DFT results

VWC (Pmn21) | PET-OMAD-S (machine-learned potential) | V/N 11.5 A^3/atom
MgSn2ZnO4 (P4/mmm) | MACE-MPA-0 (machine-learned potential) | V/N 14.0 A^3/atom
CuSeO4 (Cmcm) | SevenNet-0 (machine-learned potential) | V/N 12.7 A^3/atom
Sn3Si2CGe4 (Imm2) | PBEsol | V/N 22.3 A^3/atom
tetragonal perovskite SrSnO3 | SevenNet-0 (machine-learned potential) | V/N 13.8 A^3/atom; vs lab value: SrSnO3 (Pnma): volume = 13.13 Å³/atom (diffraction)
Sn4SiC4Ge (I-4) | PET-OMat-S+D3(BJ) (machine-learned potential) | V/N 16.5 A^3/atom
BiTeI (P63mc) | r2SCAN+D3(BJ) | V/N 38.6 A^3/atom
Ba4ZrO6 (R-3c) | SevenNet-0 (machine-learned potential) | V/N 19.2 A^3/atom
NiAgCu2 (P3m1) | EAM (force field) | V/N 13.3 A^3/atom
Ge3SnSi2N8 (R-3m) | PET-OMAD-S (machine-learned potential) | V/N 9.9 A^3/atom
RbW2O6 (Fd-3m) | PET-OMAD-S (machine-learned potential) | V/N 15.3 A^3/atom
Ga4Se3S (Cm) | r2SCAN+D3(BJ)-ATM | V/N 24.0 A^3/atom
Sn3CdSeTe3 (Pmmm) | PBEsol | V/N 28.7 A^3/atom
Pt2GeSi (Pmn21) | PET-OMAD-S (machine-learned potential) | V/N 15.5 A^3/atom
HfNbW4Zr2Si8 (Pm) | PBEsol | V/N 15.3 A^3/atom
Y2Sc3AlN6 (Cm) | PET-OMat-S (machine-learned potential) | V/N 12.3 A^3/atom